formula  space group  case  method  computed direct gap Eg,dir [eV]  lab value
CdMgSTe  #156  (0001) plane strained biaxially by +1%  PBE+D3(BJ)  0.762  -
Ge₃Se₄Sn  #6  +1.5% strain along the [010] axis, no transverse cell relaxation  HSE06@PBE  1.288  -
AlN₂Sc  #123  -  LDA  0.493  -
Sn3GeO4  Cm  at 1 GPa  PBE  1.590  -
InLa₂O₆Sc  #14  +2.25% shear deformation between [010] and [001]  LAK  4.454  -
Se  #152  +2% equibiaxial strain in (0001), other strain components zero  LDA  0.353  unstrained Se (P3221): smallest direct gap 1.95 eV (at an unstated temperature)
LaNbO₆Pb₂  #12  -  SCAN  2.241  -
SeTeW  #186  (0001) plane strained biaxially by -2.25%  optB88-vdW  1.421  -
In₂SSe  -  nanosheet, both in-plane lattice constants changed by +2.4%  r2SCAN+D4  1.939  -
MgSe₃Zn₂  #156  -  PBE0  3.173  -
Ag₆Al₅GaO₁₂  #162  -  r2SCAN  1.971  -
Ge3Si3N8  Pm  +1% uniaxial strain along [001], other dimensions held  HSE06@PBE  4.621  -
InNbO₆Sn₂  #123  -  r2SCAN  1.660  -
AlO₄Ta  #60  +2% strain applied along the [010] axis  HSE06@PBE  5.207  -
C₅Si₃Ti₂  #156  +1% strain applied along the [0001] axis  PBE  1.203  -
Mo₂SSe₇W₂  #6  (001) plane strained biaxially by +4.5%  LDA  0.846  -
ZrPI  -  sheet, +1% biaxial strain in its plane  HSE06@PBE  2.855  -
cubic antiperovskite Ca₃NSb  -  +2% strain along the [110] axis, no transverse cell relaxation  revPBE  0.400  -
4H-CSi  -  +1% strain applied along the [0001] axis  PBEsol  3.205  unstrained CSi (3C, F-43m): smallest direct gap 6.0 eV (298 K)
InNaS₂  #33  -  PBE0@PBE  3.846  -
N₅Ta₃  #63  +1.6% equibiaxial strain in (001), other strain components zero  PBE  1.425  -
CoKO₂  #82  (001) plane strained biaxially by +1.5%  PBEsol+U  1.154  -
HISe₂Y₂  #25  (010) plane strained biaxially by +3%  GW (G₀W₀@LDA)  1.141  -
MgO₆Sn₂Zn  #146  -  GW (G₀W₀@PBE)  3.203  -
AlAs₂Ga₂Sb  #119  -  GW (G₀W₀@PBE)  0.855  -
AlLaO₆PbTi  #216  -  PW91  2.733  -
Ba₃S₆Y₂  #139  +3.38% shear deformation between [100] and [001]  PBEsol  1.542  -
Cs2LiSbI6  Fm-3m  -0.75% biaxial strain in the (001) plane  HSE06@PBE  2.832  -
AlGa₃P₄  #8  (010) plane strained biaxially by +2%  HSE06@PBE  2.388  -
zinc blende AlN  -  (111) plane strained biaxially by +2%  HSE06  5.236  AlN (F-43m): smallest direct gap 5.93 eV (film, spectroscopic ellipsometry)
LaN₄Y₃  #65  -  PW91  0.163  -
BiSbTe₃  -  nanosheet, both in-plane lattice constants changed by -1.5%  HSE06@PBE  1.389  -